Calculated properties

We ran PET-OMAD-S (machine-learned potential) on WReO6 (tungsten rhenium oxide) in P4/mmm and found that its volume is 13.5 Å³ per atom.

We ran SCAN on KScHf2O6 (potassium scandium hafnium oxide) in P4/mmm (remark: doubtful: it includes the strain energy of another functional's geometry) and found that its formation energy is -3.32 eV per atom.

When LiFeSO4 in Cmcm is calculated with PBE+U, the formation energy is -1.63 eV per atom.

When TaNbCN in P4/mmm (+1.5% uniaxial strain along [001]) is calculated with GGA-PBE, the volume is 11.1 Å³ per atom.

When SbGaPAs in Pmm2 is calculated with PET-MAD-S 1.6 (machine-learned potential) (remark: without LO-TO splitting), the highest zone-center phonon frequency is 279 cm⁻¹.

We ran GGA-PBE on ordered In0.75Al0.25As in R3m (+1.5% biaxial strain in the (0001) plane) and found that its lattice constant a is 4.359 Å, its lattice constant c is 41.78 Å, its density is 4.864 g/cm³, its mean distance to the nearest neighbour is 2.617 Å, its shortest distance from As to its first shell of neighbours is 2.478 Å and its longest distance from As to its first shell of neighbours is 2.691 Å.

When the Ti-Mo-Co compound TiMoCo6 in P4/mmm is calculated with SevenNet-0 (machine-learned potential), the lowest optical phonon at the zone centre (negative if imaginary) is 99.77 cm⁻¹.

When HfNbAlC (hafnium niobium aluminum carbide) in P-6m2 is calculated with r2SCAN meta-GGA, the volume is 15.5 Å³ per atom.

When Mn5Si3-type pentaniobium trisilicide is calculated with optB86b-vdW (remark: doubtful: the average over energy may be far from the value at the Fermi level itself, and can even change the other way), the density of states within about 0.4 eV of the Fermi level is 0.690 states/eV per atom.

We ran PET-OMat-S (machine-learned potential) on CdIBr in P4/nmm and found that its volume is 33.3 Å³ per atom.

When CuInF4 in Cmmm is calculated with GGA-PBEsol, the net magnetic moment is 0.03 μB per atom.

We ran EAM (force field) on the Fe-Pt-Pd compound Fe7PtPd6 in P4/mmm and found that its volume is 13.3 Å³ per atom.

When La2GaInO6 (lanthanum gallium indium oxide) in R-3 is calculated with GGA-PBE (remark: doubtful), the hole mass (harmonic mean over directions) is 1.656 m_e.

We ran GGA-PBE on Fe2As (diiron arsenide) in P4/nmm (no spin) (remark: doubtful: it includes the strain energy of another functional's geometry) and found that its energy relative to the ferromagnetic start is 191.1 meV per Fe atom.

When GeSiO4 in P2 (-1.5% uniaxial strain along [001]) is calculated with r2SCAN meta-GGA, the energy relative to the unstrained cell is 0.582 meV/atom and the uniaxial stress, positive in tension is -0.955 GPa.

When Sr2ZnS3 in Pnma is calculated with GGA-PBE, the mean electron effective mass is 0.37 electron masses.

We ran r2SCAN+D3(BJ)-ATM on an ultrathin sheet of ScSbTe2Se (remark: doubtful) and found that its electron affinity is 4.65 eV.

When CdSnO2 (cadmium tin oxide) in P4mm is calculated with SevenNet-0+D3(BJ) (machine-learned potential), the volume is 15.6 Å³ per atom.

When PbZrO3 (lead zirconium oxide) in Amm2 is calculated with GGA-PBE, the volume is 15.0 Å³ per atom. Experimentally, it has a volume of 14.36 Å³/atom (diffraction).

When TiSiC2 in P3m1 is calculated with PET-MAD-S 1.6 (machine-learned potential), the bulk modulus is 183 GPa.

When the Ru-Ni compound Ru7Ni3 in Amm2 (-0.8% biaxial strain in the (100) plane) is calculated with GGA-PBE, the volume is 12.9 Å³ per atom.

We ran PET-OMAD-S (machine-learned potential) on NbPtSi2 in Pmmm and found that its formation energy is -0.61 eV per atom.

We ran GGA-PBEsol on NaLiSnMoO6 in R3 (remark: without LO-TO splitting) and found that its highest zone-center phonon frequency is 850 cm⁻¹.

When CoSeO4F in C2/c is calculated with PBE+U, the calculated gap between filled and empty bands at the mesh's k-points, which can be wider than the band gap (0 if under 0.1 eV) is 1.23 eV.